Computed values

PBE+D3(BJ) gives WS₂ (tungsten disulphide) in P6₃/mmc (+2.4% biaxial strain in the (0001) plane) a total energy per atom referenced to zero strain of 17.73 meV atom⁻¹ and a mean in-plane stress σ∥ (positive = tensile) of 6.665 GPa.
revPBE predicts that Ni₄MgGe in P6̄m2 (at 10 GPa) has a V/N of 12 Å3/atom.
DFT (PBEsol) predicts that Pb₂TiNbO₆ in P4/mmm has a net magnetization of 0.0 μB per atom.
SevenNet-0 (machine-learned potential) gives LiZnF₃ in Pnma a formation enthalpy of -2.5 eV atom⁻¹.
DFT (r2SCAN) predicts that V3CoP4O16 in Pm has a net magnetization of 0.0 μB per atom.
DFT (PBEsol) predicts that SiC (silicon carbide) in Pmm2 has an electronic density of states near the Fermi level (within about 0.2 eV) of 0.150 states/eV per atom.
DFT (PBE) predicts that marcasite-type iron diselenide (+3% uniaxial strain along [001]) (remark: doubtful) has a cell parameter a of 4.759 Å, a cell length b of 5.774 Å, a c of 3.714 Å, a crystal density of 6.957 g cm⁻³, a mean distance to the closest neighbouring atom of 2.368 Å and a smallest first-neighbour distance of iron of 2.368 Å. In experiments on FeSe2 (Pnnm), a = 4.804, b = 5.784, c = 3.586 Å (diffraction, on the paper's own axes). In experiments on unstrained FeSe2 (Pnnm), the density is 7.134 g/cm³ (300 K).
DFT (PBEsol) gives ordered Ge₂Sn₀.₅Si₀.₅N₄ in R3m (-0.5% biaxial strain in the (0001) plane) a V/N of 10 Å3/atom.
hybrid DFT (HSE06) gives ordered Cd₀.₅Zn₀.₅Se in P3m1 a calculated direct band gap of 1.821 eV. Experimentally, Cd0.5Zn0.5Se (alloy, F-43m) has a band gap of 2.1 eV (experimental value quoted from Adachi's 2009 compilation).
DFT (PBEsol) gives TiCrN in P3m1 a single-crystal elastic constant C33 of 453.2 GPa, a single-crystal elastic constant C44 of 90.58 GPa, an isotropically averaged Drude plasma energy of 3.916 eV, a free-carrier plasma energy in the ab plane of 3.877 eV, an unscreened plasma frequency along c of 3.994 eV and an orientationally averaged ρλ figure of merit of 12.61 10⁻¹⁶ Ω m².
SCAN gives ScAs (scandium arsenide) in Fm3̄m (on the lattice of ScS) an electronic density of states near the Fermi level (within about 0.2 eV) of 0.112 states/eV per atom.
PBE+D3 gives a 2D slab of ordered GaSe₀.₅S₀.₅ (remark: doubtful) an ionization potential (IP) of 5.8 eV.
DFT (PBE) gives ordered ZnS₀.₂₅Se₀.₂₅Te₀.₅ in P3m1 a bulk modulus B0 of 50 GPa.
PET-OMAD-S (machine-learned potential) gives TaNb₄CN₄ in P6̄m2 an isotropic shear modulus μ (Hill approximation) of 178.6 GPa, a Young's modulus E in the Hill approximation of 445.4 GPa, a single-crystal elastic constant C11 of 508.3 GPa, a single-crystal elastic constant C12 of 168.1 GPa, a single-crystal elastic constant C13 of 157.6 GPa and a single-crystal elastic constant C33 of 671.5 GPa.
DFT-LDA predicts that Hf₃Nb₂C₅ in R3̄m (+0.8% biaxial strain in the (0001) plane) has a calculated energy band gap of 0.0 eV.
MACE-MPA-0 (machine-learned potential) predicts that NiSi₂ (nickel disilicide) in I4/mcm has a V/N of 13 Å3/atom. As measured, NiSi2 (Fm-3m) has a volume of 13.17 Å³/atom (diffraction).
DFT-LDA gives PbMg4Se5 in Imm2 a formation enthalpy of -1.0 eV atom⁻¹.
PET-OMat-S+D3(BJ) (machine-learned potential) gives Sb2Se3 in Pnma (+1.5% biaxial strain in the (100) plane) a V/N of 27 Å3/atom. Experiment gives unstrained Sb2Se3 (Pnma) a volume of 27.09 Å³/atom (diffraction).
PBE+SOC predicts that a sheet of GeS (on the lattice of SnS) has a directionally averaged hole effective mass (harmonic mean) of 1.187 m0.
EAM (force field) predicts that FeCoPtNi₅ in P4/mmm has a bulk modulus B0 of 182 GPa.
DFT-LDA gives RbLiO in P6₃/mmc (remark: doubtful) a directionally averaged hole effective mass (harmonic mean) of 1.533 m0.
DFT (PBE) gives half-Heusler NiZnSb (on the lattice of NiMnSb) an electronic density of states near the Fermi level (within about 0.2 eV) of 0.358 states/eV per atom, a Fermi velocity averaged over the Fermi surface of 8.801 10⁵ m/s and a largest on-site spin moment of 0.000 μB.
r²SCAN+rVV10 predicts that Nb₂W₂CN in P4mm has an electronic density of states near the Fermi level (within about 0.2 eV) of 0.295 states/eV per atom.
GLLB-SC predicts that LiNbO3-type lithium tantalate (+2.4% biaxial strain in the (0001) plane) (remark: doubtful) has a directionally averaged hole effective mass (harmonic mean) of 2.723 m0.
DFT-LDA predicts that cubic tungsten(VI) oxide (+0.8% biaxial strain in the (110) plane) (remark: doubtful) has a V/N of 13 Å3/atom. Experimentally, unstrained WO3 (P21/c) has a volume of 13.24 Å³/atom (diffraction).
PET-OMat-S (machine-learned potential) predicts that a 2D slab of ordered Cd₀.₅Zn₀.₅Cl₂ has an average in-plane Young's modulus of the sheet of 26.34 N/m.
DFT (r2SCAN) predicts that ordered Ta₀.₅Nb₀.₅WC₂ in P2/m has a formation enthalpy of -0.2 eV atom⁻¹.
DFT (PBE) predicts that Sr₃HfTi₂O₉ in P4/mmm (+2% biaxial strain in the (001) plane) has a cell parameter a of 4.109 Å, a c of 11.86 Å, a crystal density of 5.648 g cm⁻³, a mean distance to the closest neighbouring atom of 2.156 Å, a smallest first-neighbour distance of oxygen of 1.910 Å and a longest O bond length in the first coordination shell of 2.089 Å.
DFT (PBEsol) gives ordered Sn₀.₅Ge₂.₅Pb₂ in I4̄m2 a formation enthalpy of 0.2 eV atom⁻¹.
DFT (PBEsol) predicts that wurtzite indium(III) arsenide has a V/N of 29 Å3/atom. When InAs (F-43m) is measured, the volume is 27.79 Å³/atom (diffraction).
DFT (PBE) gives TiV2Ni9 in R-3m a largest on-site spin moment of 0.270 μB.
DFT (PBEsol) predicts that Zr₂CN in R3̄m (+0.5% biaxial strain in the (0001) plane) has a V/N of 12 Å3/atom.